Simulation summary

- Y₃Zr₉Pt₉Au₃Sb₁₆ (No. 146): r2SCAN meta-GGA volume 21.9 Å³/atom
- BeAlAsTe (No. 25): r2SCAN meta-GGA formation energy -0.48 eV/atom
- V2Mo3O14 (P2/c): r2SCAN+U electronic permittivity 5.20, lowest optical vibration 40 cm⁻¹, highest vibration at Γ, with the longitudinal shift 1069 cm⁻¹, largest principal refractive index 2.50, largest principal Born charge of Mo 11.93 e
- AgAl₃Sb₂Te₂ (No. 115), temperature: 300: HSE06 hybrid DFT lattice thermal conductivity in its best direction at 300 K by the Boltzmann equation in HSE06 5.31 W/(m K), mean lattice thermal conductivity with one isotope of each element at 300 K by the Boltzmann equation in HSE06 4.23 W/(m K), share of the heat-carrying phonons' scattering that is by four-phonon collisions at 300 K by the Boltzmann equation in HSE06 21.8 %, free path beyond which half of the heat is carried at 300 K by the Boltzmann equation in HSE06 37.6 nm, lattice thermal conductivity along a at 300 K by the Boltzmann equation in HSE06 5.31 W/(m K), lattice thermal conductivity along b at 300 K by the Boltzmann equation in HSE06 5.31 W/(m K)
- Naples yellow (No. 152): r2SCAN meta-GGA shear modulus 72 GPa, Young's modulus 182 GPa
- PdCuAl3 (Cmcm): r2SCAN meta-GGA bulk modulus 129 GPa
- NaAg₃Bi₂Ni₄V₆O₂₄ (No. 2): r2SCAN+U largest atomic moment 1.70 μB, magnetisation 0.00 T, lead of parallel spins over the best other order -5 meV per magnetic atom
- copper tantalum telluride (No. 215): r2SCAN with the gap of HSE06, with independent particles film's extinction coefficient k at 248 nm 1.39, film's refractive index n at 248 nm 2.46
- Sc₂AsS (No. 166), spin-orbit: if heavy: isotropic Eliashberg theory in r2SCAN superconducting temperature by isotropic Eliashberg theory in r2SCAN, with any correction for spin-orbit coupling 0.0 K
- NiO (Fm-3m): r2SCAN+U (remark: without LO-TO splitting) highest zone-center phonon frequency 390 cm-1; vs measured: highest zone-centre phonon 399 cm⁻¹ (at room temperature, by infrared reflectivity, on a single crystal)
- Ca₇Pd₃O₁₂ (No. 5): r2SCAN meta-GGA shear modulus 57 GPa, Young's modulus 148 GPa
- Zn₂InOF₅ (No. 35): r2SCAN+rVV10 formation energy -2.48 eV/atom